Calculated properties

ScInGaN3 (P3m1, trigonal) (+0.75% uniaxial strain parallel to [0001]) was studied in HSE06, where its calculated band gap equals 2.76 eV. Measurements on GeO2 (rutile-type, P42/mnm) find a highest zone-centre phonon of 873 cm⁻¹ (300 K, micro-Raman spectroscopy). GeO2 (I4/m) was studied in r2SCAN (remark: without LO-TO splitting), where its highest zone-center phonon frequency equals 836 cm-1. Cd2HgS3 (Imm2, orthorhombic) was studied in PET-OMAD-S (machine-learned potential), where its formation energy equals -0.48 eV/atom. Within vdW-DF-cx, Ti2CrMn2Fe (C2/m, monoclinic) (in the Zr2CrMn2Fe lattice) (remark: doubtful) is found to have a density of states within about 0.2 eV of the Fermi level of 0.984 states/eV per atom, a spin polarisation near the Fermi level of 6.25 % and a largest spin moment on one atom of 2.305 μB. Within LDA+SOC, Zr3In2Zn (P4/mmm, tetragonal) is found to have a density of states within about 0.2 eV of the Fermi level of 0.741 states/eV per atom. Within r2SCAN, Cd2Zn5O7 (R3m, rhombohedral) (in the Mg2Zn5O7 lattice) is found to have a mean distance to the nearest neighbour of 1.932 Å and a mean distance from the Cd site to its 4 nearest neighbours of 2.102 Å. PdSi2 (Fm-3m, cubic) (in the NiSi2 lattice) was studied in GAM, where its density of states within about 0.2 eV of the Fermi level equals 0.290 states/eV per atom and its mean Fermi velocity equals 5.764 10⁵ m/s. Within SevenNet-l3i5 (machine-learned potential), rhombohedral perovskite LaCuO3 is found to have a lowest optical phonon at the zone centre (negative if imaginary) of -43.86 cm⁻¹. Within mBJ, Mg3BN3 (P4/mmm) is found to have a calculated band gap of 1.20 eV. Measurements on Fe2NiGa (F-43m) find a saturation moment per atom of 1.222 μB (inverse Heusler, Hg2CuTi type, SQUID magnetometry). inverse Heusler Fe2NiGa was studied in r2SCAN-L, where its net magnetic moment equals 1.25 μB/atom. AlIn3Te4 (I422, tetragonal) was studied in MS0, where its formation energy equals -0.12 eV/atom. Within r2SCAN+SOC, Rb2NaCdF6 (Fm-3m, cubic) (remark: doubtful: the average over energy may be far from the value at the Fermi level itself, and can even change the other way) is found to have a density of states within about 0.2 eV of the Fermi level of 0.840 states/eV per atom. SrPtSn2Si (I4mm, tetragonal) was studied in r2SCAN+rVV10, where its volume equals 23.1 Å³/atom. Within rMGGAC, K2MgCdAs2 (P-4m2, tetragonal) is found to have a mean electron effective mass of 0.19 m_e. Within LAK, Ni2CuAl (Pmmm, orthorhombic) is found to have a density of states within about 0.2 eV of the Fermi level of 0.347 states/eV per atom and a mean Fermi velocity of 5.394 10⁵ m/s. MgLa2FeS6 (R-3, rhombohedral) was studied in HSE06 (remark: doubtful), where its formation energy equals -1.45 eV/atom. RuRh2Zn (I-4m2, tetragonal) was studied in HISS, where its density of states within about 0.2 eV of the Fermi level equals 0.547 states/eV per atom and its mean Fermi velocity equals 5.133 10⁵ m/s. Within r2SCAN, Sn4SSeTe2 (R3m, rhombohedral) is found to have a formation energy of -0.32 eV/atom. Within PET-OMAD-S (machine-learned potential), Ga2AlN2P (P3m1, trigonal) is found to have a lowest optical phonon at the zone centre (negative if imaginary) of 94.15 cm⁻¹. Experiment gives unstrained KGaSnS4 (cubic, Pa-3) a band gap of 2.1 eV. Within PBEsol, KGaSnS4 (I-4, tetragonal) ((001) biaxial strain, ε = +1.5%) is found to have a calculated smallest direct gap of 2.356 eV. Within r2SCANh, AlTe (aluminium monotelluride) (R3m, rhombohedral) (external pressure of 4 GPa) is found to have a calculated smallest direct gap of 2.901 eV. Within HSE06, CdS (cadmium monosulfide) (P3121, trigonal) (remark: doubtful) is found to have a lowest optical phonon at the zone centre (negative if imaginary) of 15.44 cm⁻¹. NaScAg2Cl6 (R3, rhombohedral) ((0001) biaxial strain, ε = +0.75%) was studied in PBEsol, where its calculated smallest direct gap equals 2.570 eV. Within HSE06, IrSb2 (Fm-3m, cubic) is found to have a density of states within about 0.2 eV of the Fermi level of 0.402 states/eV per atom and a mean Fermi velocity of 8.060 10⁵ m/s.